Simulation summary

## Sn2Si4C3Ge3 (#6), neutral vacancy on the silicon sublattice (site 3 of 4), 24-atom cell
DFT-LDA results
DOS near EF (about ±0.4 eV): 0.251 states/eV per atom

## LaIr2GaGe (#129), (100) slab, 12.6 Å film
PET-OMat-S (machine-learned potential) results
E_surf: 1.22 J m-2

## Be2Ru (P63/mmc), (10-10) surface, 3.7 Å film
DFT-LDA results
remark: doubtful: it includes the strain energy of another functional's geometry
E_surf: 3.50 J m-2

## ZnAs2 (#96), (001) slab, 4.8 Å film
HSEsol results
remark: doubtful: it includes the strain energy of another functional's geometry
E_surf: 0.45 J m-2

## Cd4HgS5 (#44), (100) slab, 8.3 Å film
DFT-LDA results
computed band gap: 1.30 eV

## Hf4Se (#122)
HSE06 hybrid DFT results
computed band gap: 0.00 eV

## SrCaGa4O8 (#44), neutral calcium self-interstitial, 28-atom cell
r2SCAN+D3(BJ)-ATM results
computed widest DOS gap near the Fermi level EF: 3.484 eV
computed E_gap (HOMO-LUMO): 3.484 eV

## AgBO2 (#12)
HSE06 hybrid DFT results
computed widest DOS gap near the Fermi level EF: 3.245 eV
computed E_gap (HOMO-LUMO): 3.245 eV

## Co2ZnAl3 (#123), (101) slab, 8.2 Å film
r2SCAN meta-GGA results
remark: doubtful: it includes the strain energy of another functional's geometry
E_surf: 2.04 J m-2

## Zr2Se (#63)
r2SCAN meta-GGA results
remark: doubtful: the average over energy may be far from the value at the Fermi level itself, and can even change the other way
DOS near EF (about ±0.4 eV): 0.559 states/eV per atom

## In2TeSe (#8), free-standing 2D crystal, 2 layers
r2SCAN+D3(BJ) results
computed band gap: 1.36 eV

## GaAlAsSb (#25), (010) slab, 10.5 Å film
DFT (PBEsol) results
CBM depth below vacuum: 4.35 eV

## Cd2Zn3SSe4 (#5)
Stillinger-Weber (force field) results
remark: without LO-TO splitting
highest-frequency Γ mode without LO–TO splitting: 427 cm^-1

## KGdS2 (#166), (11-20) slab, 8.1 Å film
HSE06 hybrid DFT results
computed band gap: 3.21 eV
observed: KGdS2 (R-3m): band gap 3.76 eV (doped, band edge in photoluminescence excitation)

## kingstonite (Rh3S4), neutral vacancy on the rhodium sublattice (site 2 of 4), 42-atom cell
mTASK results
DOS near EF (about ±0.4 eV): 0.320 states/eV per atom

## Sr2MgRh4As3 (C222), Ag substituting for Rh (site 2 of 3), 1 in 12
r2SCAN meta-GGA results
DOS near EF (about ±0.4 eV): 0.550 states/eV per atom

## pseudobrookite-type FeTi2O5, (001) slab, 20.0 Å film
r2SCAN meta-GGA results
E_surf: 1.24 J m-2

## AlB2 (#191), (10-11) slab, 10.2 Å film
HSE06 hybrid DFT results
DOS near EF (about ±0.2 eV): 0.073 states/eV per atom

## Sc2GeTe4 (#2), (001) slab, 19.2 Å film
r2SCAN meta-GGA results
CBM depth below vacuum: 4.68 eV

## HfAu8 (#139)
r2SCAN meta-GGA results
volume per atom: 17.9 Å³ per atom

## BaCa3Sb2O (#107)
DFT (PBEsol) results
volume per atom: 27.5 Å³ per atom

## Tl3In2I5 (#12), lead substitutional on indium, 1 in 6
MS1 results
computed widest DOS gap near the Fermi level EF: 1.821 eV
computed E_gap (HOMO-LUMO): 0.000 eV

## Fr2TeS2 (Cmc21), (110) surface, 19.2 Å film
r2SCAN+rVV10 results
ionisation energy: 3.62 eV

## Au8AgZn6 (R-3), (0001) surface, 10.6 Å film
PET-OMat-S (machine-learned potential) results
E_surf: 0.62 J m-2

## SrAuP (#71)
PET-OMat-S (machine-learned potential) results
ΔEf: -0.85 eV atom⁻¹

## RuPt (#129), (110) slab, 5.7 Å film
r2SCAN meta-GGA results
remark: doubtful
DOS near EF (about ±0.2 eV): 1.019 states/eV per atom

## LaCoNi (#187), gold substitutional on cobalt, 1 in 8
HSE12s results
DOS near EF (about ±0.4 eV): 0.470 states/eV per atom

## AlGeTe3, gallium substitutional on germanium in a sheet, 1 in 4
r2SCAN meta-GGA results
DOS near EF (about ±0.4 eV): 0.364 states/eV per atom

## ScInMnSe3 (Cmcm), Hg substituting for In, 1 in 6
DFT (PBEsol) results
remark: not the ground state
lattice parameter a: 3.836 Å
cell length b: 13.34 Å
c: 10.46 Å
avg. dopant–NN distance (10 neighbors): 3.267 Å
relative change in volume per atom: -0.488 %

## Mg5AgIn4 (#123), (110) slab, 4.6 Å film
DFT-LDA results
DOS near EF (about ±0.2 eV): 0.491 states/eV per atom

## pinchite (Hg5O4Cl2), neutral vacancy on the mercury sublattice (site 1 of 3), 44-atom cell
PBE0-1/3 results
remark: doubtful
computed widest DOS gap near the Fermi level EF: 1.727 eV

## VSiSb (#129), neutral vacancy on the vanadium sublattice, 24-atom cell
r2SCAN meta-GGA results
DOS near EF (about ±0.4 eV): 0.344 states/eV per atom